KAgSe (P4/nmm): theory against experiment

Density. Calculations give 4.724 g/cm³ with HSE06, 4.8 g/cm³ with r²SCAN, 4.93 g/cm³ with r2SCAN+rVV10, 4.87 g/cm³ with rev-vdW-DF2, 4.96 g/cm³ with HSEsol, 4.65 g/cm³ with PBE, 4.977 g/cm³ with PBEsol and 4.94 g/cm³ with vdW-DF-cx. In the lab it is 4.84 g/cm³ (PbFCl type, X-ray density, X-ray diffraction).

Volume. Calculations give 25.53 Å³/atom with AFQMC on the volume (with the RPA's size correction), 25.08 Å³/atom with PBEsol, 26.06 Å³/atom with r²SCAN, 28.07 Å³/atom with vdW-DF, 25.7 Å³/atom with rev-vdW-DF2, 25.32 Å³/atom with vdW-DF-cx, 23.63 Å³/atom with LDA, 26.88 Å³/atom with PBE, 25.23 Å³/atom with r2SCAN+D3(BJ), 25 Å³/atom with MACE-MPA-0+D3(BJ) (machine-learned potential), 26.47 Å³/atom with HSE06, 25.44 Å³/atom with r2SCAN+D3(BJ)-ATM, 25.38 Å³/atom with r2SCAN+rVV10 and 25.23 Å³/atom with SG4. Experiment gives 25.84 Å³/atom (diffraction).

Lattice constant c. Calculations give 7.692 Å with r²SCAN, 7.694 Å with HSE06 and 7.645 Å with PBEsol. In the lab it is 7.59 Å (diffraction).

Lattice constant a. Calculations give 4.508 Å with r²SCAN, 4.441 Å with PBEsol and 4.543 Å with HSE06. In the lab it is 4.52 Å (PbFCl type, X-ray diffraction).